{"formula": "W2Cr3Si", "sg": "#38", "xc": "DFT-HSE06", "formation enthalpy [eV/atom]": 0.44}
{"formula": "Ba2CeRuO6", "sg": "#225", "xc": "DFT-HSE06", "formation enthalpy [eV/atom]": -2.59}
{"formula": "CdIn4As4S", "sg": "#160", "xc": "DFT (LDA)", "remark": "doubtful: it includes the strain energy of another functional's geometry", "formation enthalpy [eV/atom]": -0.27}
{"formula": "NbCoRuSi2", "sg": "I-4m2", "xc": "WC", "remark": "doubtful: it includes the strain energy of another functional's geometry", "formation enthalpy [eV/atom]": -0.48}
{"formula": "NbWS4", "sg": "Amm2", "xc": "BEEF-vdW", "formation enthalpy [eV/atom]": -0.95}
{"formula": "Rb2HgSe", "sg": "#225", "xc": "SevenNet-0 (machine-learned potential)", "formation enthalpy [eV/atom]": -0.73}
{"formula": "Zr2SSe3", "sg": "#164", "xc": "DFT (LDA)", "formation enthalpy [eV/atom]": -1.43}
{"formula": "Na2ScInI6", "sg": "R3", "xc": "PET-OMat-S (machine-learned potential)", "formation enthalpy [eV/atom]": -1.21}
{"formula": "AgSb2F12", "sg": "#2", "xc": "BEEF-vdW", "formation enthalpy [eV/atom]": -2.12}
{"formula": "SrBe2PAs", "sg": "I4mm", "xc": "DFT-HSE06", "formation enthalpy [eV/atom]": -0.75}
{"formula": "AgCuMn2O4", "sg": "P-6m2", "xc": "SCAN+rVV10", "remark": "not the ground state; doubtful: it includes the strain energy of another functional's geometry", "formation enthalpy [eV/atom]": -1.49}
{"formula": "CsAlTe2", "sg": "#5", "xc": "SOGGA", "formation enthalpy [eV/atom]": -0.71}
{"formula": "BaSnO3", "sg": "#12", "xc": "DFT-r2SCAN", "remark": "doubtful: it includes the strain energy of another functional's geometry", "formation enthalpy [eV/atom]": -2.26}
{"formula": "Ca6Se4S", "sg": "#5", "xc": "DFT (LDA)", "remark": "doubtful: it includes the strain energy of another functional's geometry", "formation enthalpy [eV/atom]": -1.89}
{"formula": "ZnTiGa2", "sg": "#123", "xc": "DFT-r2SCAN", "formation enthalpy [eV/atom]": -0.41}
{"formula": "In2GaAl2Sb5", "sg": "#44", "xc": "DFT-PBEsol", "formation enthalpy [eV/atom]": -0.09}
{"formula": "Sn4Ge7Si", "sg": "P3m1", "xc": "SOGGA", "formation enthalpy [eV/atom]": 0.09}
{"formula": "CdZn4STe4", "sg": "Imm2", "xc": "SG4", "formation enthalpy [eV/atom]": -0.40}
{"formula": "Ca2Mg2AsS2Cl", "sg": "#44", "xc": "r2SCAN+D3(BJ)-ATM", "remark": "doubtful: it includes the strain energy of another functional's geometry", "formation enthalpy [eV/atom]": -1.82}
{"formula": "TiMoS3Se", "sg": "#156", "xc": "SevenNet-0 (machine-learned potential)", "remark": "doubtful: it includes the strain energy of another functional's geometry", "formation enthalpy [eV/atom]": -1.00}
{"formula": "RuGe2", "sg": "#12", "xc": "DFT-PBEsol", "formation enthalpy [eV/atom]": -0.32}
{"formula": "La2CuAuZn4SnGe", "sg": "Amm2", "xc": "BEEF-vdW", "formation enthalpy [eV/atom]": -0.47}
{"formula": "ZnPb2Se3", "sg": "P-3m1", "xc": "vdW-DF-C09", "formation enthalpy [eV/atom]": -0.52}
{"formula": "HfTi2S6", "sg": "#162", "xc": "HSE06+D3(BJ)", "formation enthalpy [eV/atom]": -1.67}
{"formula": "Ag2ZnSiS2Se2", "sg": "Fmm2", "xc": "PET-OMAD-S (machine-learned potential)", "formation enthalpy [eV/atom]": -0.40}
{"formula": "InGa5P3As3", "sg": "#156", "xc": "DFT-PBEsol", "formation enthalpy [eV/atom]": -0.30}
{"formula": "Mg2InN", "sg": "P63/mmc", "xc": "rMS-RPBEl", "formation enthalpy [eV/atom]": -0.40}
{"formula": "Sc3NiCu2", "sg": "#123", "xc": "r2SCAN+rVV10", "formation enthalpy [eV/atom]": -0.35}
{"formula": "chalcopyrite CuTlSe2", "xc": "PET-OMAD-S (machine-learned potential)", "formation enthalpy [eV/atom]": -0.21, "measured": "formation enthalpy = -97.91 kJ/mol (298 K, EMF with Cu4RbCl3I2 solid electrolyte)"}
{"formula": "MgAg2GeS4", "sg": "#111", "xc": "DFT-PBEsol", "formation enthalpy [eV/atom]": -0.52}
{"formula": "InGaNAs", "sg": "Pmc21", "xc": "DFT-r2SCAN", "formation enthalpy [eV/atom]": -0.26}
{"formula": "CsZnInBr5Cl", "sg": "#1", "xc": "revTPSS", "remark": "doubtful: it includes the strain energy of another functional's geometry", "formation enthalpy [eV/atom]": -1.20}